First-principles data

Calculations on ZrFe3Si2 (space group P6/mmm) with DFT-r2SCAN yield a maximum on-site magnetic moment of 2.37 μB, a volume magnetization μ0M of 0.00 T, an unsigned degree of spin polarisation at EF of 0.00 % and a magnetic energy difference ΔE = E_other − EFM (lowest-energy other order) of -111 meV per magnetic atom.

With r2SCAN+rVV10, we obtain for Mn2PdBi2 (space group I4/mmm) a maximum on-site magnetic moment of 3.99 μB, a volume magnetization μ0M of 0.00 T, an unsigned degree of spin polarisation at EF of 0.00 % and a magnetic energy difference ΔE = E_other − EFM (lowest-energy other order) of -59 meV per magnetic atom.

Calculations on NiRh2O4 (space group I41md) with r2SCAN+U yield a maximum on-site magnetic moment of 1.63 μB, a volume magnetization μ0M of 0.00 T and a magnetic energy difference ΔE = E_other − EFM (lowest-energy other order) of -1 meV per magnetic atom.

Calculations on VH (space group Cccm) with DFT-r2SCAN yield a maximum on-site magnetic moment of 1.13 μB, a volume magnetization μ0M of 0.00 T, an unsigned degree of spin polarisation at EF of 0.00 % and a magnetic energy difference ΔE = E_other − EFM (lowest-energy other order) of -75.9 meV per magnetic atom.

Calculations on Fe5N (space group Pmma) with DFT-r2SCAN yield a maximum on-site magnetic moment of 3.12 μB, a volume magnetization μ0M of 2.37 T, an unsigned degree of spin polarisation at EF of 49 % and a magnetic energy difference ΔE = E_other − EFM (lowest-energy other order) of 16 meV per magnetic atom.

Calculations on ThCo2Si2 (space group I4/mmm) with DFT-PBEsol yield a maximum on-site magnetic moment of 0.46 μB, a volume magnetization μ0M of 0.14 T, an unsigned degree of spin polarisation at EF of 34 % and a magnetic energy difference ΔE = E_other − EFM (lowest-energy other order) of 7 meV per magnetic atom.

Calculations on Cu2V2O7 (space group P-1) with r2SCAN+U yield a maximum on-site magnetic moment of 0.72 μB, a volume magnetization μ0M of 0.00 T and a magnetic energy difference ΔE = E_other − EFM (lowest-energy other order) of -4 meV per magnetic atom. When Cu2V2O7 (Fdd2) is measured, the ordered moment is 0.84 μB (for Cu, 5 K, neutron powder diffraction).

Calculations on FeRuSi (space group Cmcm) with DFT-r2SCAN yield a maximum on-site magnetic moment of 2.68 μB, a volume magnetization μ0M of 0.90 T, an unsigned degree of spin polarisation at EF of 50 % and a magnetic energy difference ΔE = E_other − EFM (lowest-energy other order) of 20.7 meV per magnetic atom.

Calculations on B19 VPt with DFT-r2SCAN yield a maximum on-site magnetic moment of 1.33 μB, a volume magnetization μ0M of 0.00 T, an unsigned degree of spin polarisation at EF of 0.00 % and a magnetic energy difference ΔE = E_other − EFM (lowest-energy other order) of -121.2 meV per magnetic atom.

Calculations on VAs (space group P63/mmc) with DFT-r2SCAN yield a maximum on-site magnetic moment of 1.71 μB, a volume magnetization μ0M of 0.00 T, an unsigned degree of spin polarisation at EF of 0.00 % and a magnetic energy difference ΔE = E_other − EFM (lowest-energy other order) of -89.5 meV per magnetic atom.

With DFT-r2SCAN, we obtain for KCo4O8 (space group I4/m) (remark: the magnetic order is undecided) a maximum on-site magnetic moment of 0.51 μB, a volume magnetization μ0M of 0.00 T, an unsigned degree of spin polarisation at EF of 0.00 % and a magnetic energy difference ΔE = E_other − EFM (lowest-energy other order) of -2 meV per magnetic atom.

Calculations on LaMnFeCrN4 (space group I-4) with DFT-r2SCAN yield a maximum on-site magnetic moment of 3.15 μB, a volume magnetization μ0M of 0.24 T, an unsigned degree of spin polarisation at EF of 100 % and a magnetic energy difference ΔE = E_other − EFM (lowest-energy other order) of -131 meV per magnetic atom.

Calculations on Ni4Pd13Sn3 (space group P4/mmm) with DFT-PBEsol (remark: the magnetic order is undecided) yield a maximum on-site magnetic moment of 0.81 μB, a volume magnetization μ0M of 0.15 T, an unsigned degree of spin polarisation at EF of 72 % and a magnetic energy difference ΔE = E_other − EFM (lowest-energy other order) of 0.0 meV per magnetic atom.

With DFT-r2SCAN, we obtain for MnCoSn (space group Cmcm) a maximum on-site magnetic moment of 3.67 μB, a volume magnetization μ0M of 0.00 T, an unsigned degree of spin polarisation at EF of 0.00 % and a magnetic energy difference ΔE = E_other − EFM (lowest-energy other order) of -8 meV per magnetic atom. In the lab, MnCoSn (Ni2In type, P63/mmc) shows a saturation moment per atom of 0.7 μB.

With DFT-HSE06, we obtain for CaTi2O4 (space group Cmcm) a maximum on-site magnetic moment of 0.63 μB, a volume magnetization μ0M of 0.00 T and a magnetic energy difference ΔE = E_other − EFM (lowest-energy other order) of -128 meV per magnetic atom.

Calculations on Ba2VP4 (space group I-42d) with DFT-r2SCAN yield a maximum on-site magnetic moment of 0.98 μB, a volume magnetization μ0M of 0.06 T and a magnetic energy difference ΔE = E_other − EFM (lowest-energy other order) of 13 meV per magnetic atom.

Calculations on CuSc2O4 (space group P-1) with DFT-r2SCAN yield a maximum on-site magnetic moment of 0.66 μB, a volume magnetization μ0M of 0.00 T and a magnetic energy difference ΔE = E_other − EFM (lowest-energy other order) of -6 meV per magnetic atom.

With DFT-r2SCAN, we obtain for Ti5Mn7Sn4 (space group P-43m) a maximum on-site magnetic moment of 3.54 μB, a volume magnetization μ0M of 0.71 T and an unsigned degree of spin polarisation at EF of 24 %.

Calculations on MnFeIn2O6 (space group R3m) with r2SCAN+U yield a maximum on-site magnetic moment of 3.85 μB, a volume magnetization μ0M of 0.00 T and a magnetic energy difference ΔE = E_other − EFM (lowest-energy other order) of -95 meV per magnetic atom.

Calculations on Li2Cu3O4 (space group C2/m) with r2SCAN+U yield a maximum on-site magnetic moment of 0.65 μB, a volume magnetization μ0M of 0.00 T and a magnetic energy difference ΔE = E_other − EFM (lowest-energy other order) of -23 meV per magnetic atom.

Calculations on CuAsF5 (space group P21/m) with r2SCAN+rVV10 yield a maximum on-site magnetic moment of 0.75 μB, a volume magnetization μ0M of 0.00 T and a magnetic energy difference ΔE = E_other − EFM (lowest-energy other order) of -8 meV per magnetic atom.

Calculations on MnFe7 (space group Im-3m) with DFT-r2SCAN yield a maximum on-site magnetic moment of 3.40 μB, a volume magnetization μ0M of 2.67 T, an unsigned degree of spin polarisation at EF of 57 % and a magnetic energy difference ΔE = E_other − EFM (lowest-energy other order) of 25 meV per magnetic atom.

Calculations on CaMn2N2 (space group P-3m1) with DFT-r2SCAN yield a maximum on-site magnetic moment of 3.45 μB, a volume magnetization μ0M of 0.00 T and a magnetic energy difference ΔE = E_other − EFM (lowest-energy other order) of -462 meV per magnetic atom.

Calculations on VMoO3 (space group R3c) with r2SCAN+U yield a maximum on-site magnetic moment of 1.63 μB, a volume magnetization μ0M of 0.00 T and a magnetic energy difference ΔE = E_other − EFM (lowest-energy other order) of -93 meV per magnetic atom.

With DFT-r2SCAN, we obtain for FeSiB (space group C2/m) a maximum on-site magnetic moment of 1.08 μB, a volume magnetization μ0M of 0.00 T, an unsigned degree of spin polarisation at EF of 0.00 % and a magnetic energy difference ΔE = E_other − EFM (lowest-energy other order) of -43 meV per magnetic atom.

With DFT-r2SCAN, we obtain for Li7Ni2N3 (space group P-3m1) a maximum on-site magnetic moment of 0.67 μB, a volume magnetization μ0M of 0.00 T and a magnetic energy difference ΔE = E_other − EFM (lowest-energy other order) of -29 meV per magnetic atom.

Calculations on Mn5Al2Si3 (space group P4/mmm) with DFT-r2SCAN (remark: the magnetic order is undecided) yield a maximum on-site magnetic moment of 2.76 μB, a volume magnetization μ0M of 0.00 T, an unsigned degree of spin polarisation at EF of 0.00 % and a magnetic energy difference ΔE = E_other − EFM (lowest-energy other order) of -37 meV per magnetic atom.

With DFT-r2SCAN, we obtain for Sr2Co2ScN3 (space group Pmc21) a maximum on-site magnetic moment of 1.39 μB, a volume magnetization μ0M of 0.00 T and a magnetic energy difference ΔE = E_other − EFM (lowest-energy other order) of -341 meV per magnetic atom.

Calculations on Mn2InF5 (space group P21) with r2SCAN+U yield a maximum on-site magnetic moment of 4.26 μB, a volume magnetization μ0M of 0.00 T and a magnetic energy difference ΔE = E_other − EFM (lowest-energy other order) of -13 meV per magnetic atom.

Calculations on NbV2O6 (space group P-1) with r2SCAN+U (remark: the magnetic order is undecided) yield a maximum on-site magnetic moment of 1.44 μB, a volume magnetization μ0M of 0.31 T and a magnetic energy difference ΔE = E_other − EFM (lowest-energy other order) of 0.0 meV per magnetic atom.

Calculations on Y2FeS5 (space group P21/c) with r2SCAN+rVV10 yield a maximum on-site magnetic moment of 3.34 μB, a volume magnetization μ0M of 0.00 T and a magnetic energy difference ΔE = E_other − EFM (lowest-energy other order) of -525 meV per magnetic atom.

With r2SCAN+U+rVV10, we obtain for CrSnSeO4 (space group P1) a maximum on-site magnetic moment of 2.39 μB, a volume magnetization μ0M of 0.07 T and a magnetic energy difference ΔE = E_other − EFM (lowest-energy other order) of -36 meV per magnetic atom.